DFT results

## Nb3SeS3 in P6_3/m
r2SCAN+D4 results
crystal density: 5.29 g cm⁻³
E_hull (compound itself excluded from the hull): 42 meV atom⁻¹
total density of states (TDOS) at E_F: 0.43 per eV per atom

## La3AgSnS7(10-10) in P6_3
r²SCAN results
r2SCAN molecular adsorption energy of H2: -0.15 eV

## GdAsTe in Pnma
r²SCAN results
volume per atom: 26.0 Å³/atom
measured: volume 25.32 Å³/atom (153 K, diffraction)

## BaMg2In2 in I4/mmm
r2SCAN+rVV10 results
area fraction of {001} facets in the Wulff shape: 0.7 %

## Ga8As7N in F-43m, (110) surface
RPBE results
adsorption energy of atomic hydrogen at the GGA-RPBE level: -0.59 eV

## Sr7CoRh8Te8O48 in P1
HSE06 results
crystal density: 5.45 g cm⁻³
E_hull (compound itself excluded from the hull): 5 meV atom⁻¹

## tetragonal double perovskite Sr2GaSbO6
r²SCAN results
static dielectric constant ε_0: 17.5
measured: Sr2GaSbO6 (tetragonal): static permittivity 12.7 (at 1 MHz)

## HgZn2Te3 in Cc
HSE06 results
hole Fermi surface complexity factor (HSE06): 1.5
minimum effective mass of holes over all directions at the HSE06 level: 0.40 m0
largest principal hole effective mass (HSE06): 0.49 m0
smallest HSE06 direct gap between the top two valence bands near the band edge: 0.01 eV
assured hole Fermi surface complexity factor (HSE06): 1.5
assured valence-band density of states effective mass at the HSE06 level: 0.59 m0

## magnesium antimonate in P4_2/mnm
HSE06 results
magnetization M: 0.00 μB per atom

## In2Ga4O9 in C2/m, neutral Ga vacancy
r²SCAN results
vacancy-induced Δμ_tot: 1 μB

## Cu32Cd15PdO64 in P1
r2SCAN+U results
calculated band gap: 0.00 eV

## AgCu2SbTe4 in I-42m, hydrogen interstitial (H_i)
r2SCAN+rVV10 results
E_bind (single H interstitial): -0.74 eV
partial atomic volume of a single added H atom: 4.2 Å3
ΔM_tot of the cell on adding one H atom: 0.00 μB

## perovskite-type ScRh3B
r2SCAN+rVV10 results
incompressibility: 220 GPa

## Sc11Mg9Ni4 in Cmmm
r2SCAN+rVV10 results
shear modulus of elasticity: 26 GPa
E-modulus: 68 GPa

## HfNi2Si3 in I4/mmm, (110) surface, no spin
r²SCAN results
electron work function: 4.44 eV

## SrPd2Zn2 in I4/mmm
r2SCAN+rVV10 results
E_f: -0.57 eV per atom